Simulation summary

monoclinic scandium bismuth oxide (ScBiO3) in Cc, #9 | DFT-PBEsol | mean atomic volume 13 Å^3/atom [measured: ScBiO3 (C2): volume 13.73 Å³/atom (diffraction)]
tetragonal intermetallic Pt2RhAuZn2 in I4/mmm, #139 | DFT-PBEsol | mean atomic volume 14 Å^3/atom
monoclinic beryllium zinc cadmium selenide (Be2ZnCdSe4) in Pm, #6 | DFT (r2SCAN) | mean atomic volume 21 Å^3/atom
orthorhombic rubidium calcium chloride (RbCa2Cl5) in Immm, #71, at a pressure of 6 GPa | DFT (r2SCAN) | mean atomic volume 23 Å^3/atom
SrAu2Zn2 in Fmmm | DFT (r2SCAN) | mean atomic volume 21 Å^3/atom
tetragonal scandium gallium nitride (Sc2GaN3) in I4/mmm, #139, at a pressure of 9 GPa | DFT (r2SCAN) | mean atomic volume 10 Å^3/atom
orthorhombic Cd2MgSe2Te in Imm2, #44 | DFT (r2SCAN) | mean atomic volume 30 Å^3/atom
orthorhombic potassium niobium oxide (KNbO3) in Amm2, #38 | r2SCAN+D3(BJ)-ATM | mean atomic volume 13 Å^3/atom [measured: volume 12.94 Å³/atom (diffraction)]
Al4PAs2Sb in P-4m2 | HISS | mean atomic volume 23 Å^3/atom
ZrFe4Au in F-43m | DFT (r2SCAN) | mean atomic volume 14 Å^3/atom
wurtzite-derived Mg2N3P, -0.5% [001] uniaxial strain | DFT-PBEsol | mean atomic volume 11 Å^3/atom [measured: unstrained Mg2N3P (Cmc21): volume 10.87 Å³/atom (diffraction)]
tetragonal zirconium phosphide (Zr2P) in P4/nmm, #129 | DFT-PBEsol | mean atomic volume 18 Å^3/atom